In the lab, Sc2Ni12P7 (P-6) shows a = 9.013, c = 3.59 Å (diffraction). Within r²SCAN, hexagonal Sc$_2$Ni$_{12}$P$_7$ in P$\bar{6}$ is found to have a cell length a of 8.920 Å and a cell parameter along the c axis of 3.574 Å.
Within r²SCAN, a lutetium-on-yttrium substitution (15-fold site) in orthorhombic Y$_5$AgZn$_2$ in Fmmm (1 in 20) is found to have a cell length a of 10.42 Å, a length of lattice vector b of 10.42 Å, a cell parameter along the c axis of 15.28 Å, a mean dopant–neighbour distance over the 15 closest atoms of 3.537 Å and a volume change per atom of -0.472 %.